Simulation summary

Compound, Space group, Case, Functional, Theoretical band gap by G0W0 [eV], experimental value
Li2BeSiO4, Pc, -, G0W0@r2SCAN, 9.79, -
thenardite-type cadmium orthosilicate, -, -, G0W0@r2SCAN, 3.84, -
magnesite (magnesium carbonate), -, -, G0W0@r2SCAN, 9.16, -
monoclinic InGa2As3, Cc, -, G0W0@r2SCAN, 1.02, -
rhombohedral InGeSe, R-3m, -, G0W0@r2SCAN, 0.79, -
CaSn4Te5, I4/mmm, against: InP, G0W0@r2SCAN, 0.63, -
columbite-type zinc metavanadate, -, -, G0W0@r2SCAN, 3.40, "ZnV2O6 (C2/m): band gap = 2.09 eV (powder, diffuse reflectance)"
orthorhombic diantimony trisulfide, -, -, G0W0@r2SCAN, 1.92, "band gap = 1.63 eV (300 K, direct)"
tetragonal Ca3TiO5, I4/mcm, -, G0W0@r2SCAN, 5.35, -
tetragonal Ga2SiS, I-42d, -, G0W0@r2SCAN, 2.30, -
orthorhombic BaLu2O4, Pnma, -, G0W0@r2SCAN, 5.42, -
post-perovskite magnesium metagermanate, -, -, G0W0@r2SCAN, 5.65, "MgGeO3 (Pbca): optical gap = 5.68 eV (polycrystal, 295 K, diffuse reflectance)"
Ca3TeO6, P21/c, -, G0W0@r2SCAN, 6.41, -
triclinic Na4TeO5, P-1, -, G0W0@r2SCAN, 5.27, -
orthorhombic Ga(SH)S, Pca21, atoms: as cut, G0W0@r2SCAN, 4.15, -
monoclinic BaGa2As2, P21/c, -, G0W0@r2SCAN, 1.87, -
Bi2AsS2, C2/m, -, G0W0@r2SCAN, 0.76, -
tetragonal Pb3Ti2O7, I4/mmm, -, G0W0@r2SCAN, 2.83, -
tetragonal ordered Cd0.75Zn0.25Te, I-42m, -, G0W0@r2SCAN, 2.02, -
orthorhombic magnesium orthostannate, Imma, -, G0W0@r2SCAN, 4.29, -
Sc3GaO6, Ia-3, -, G0W0@r2SCAN, 5.00, -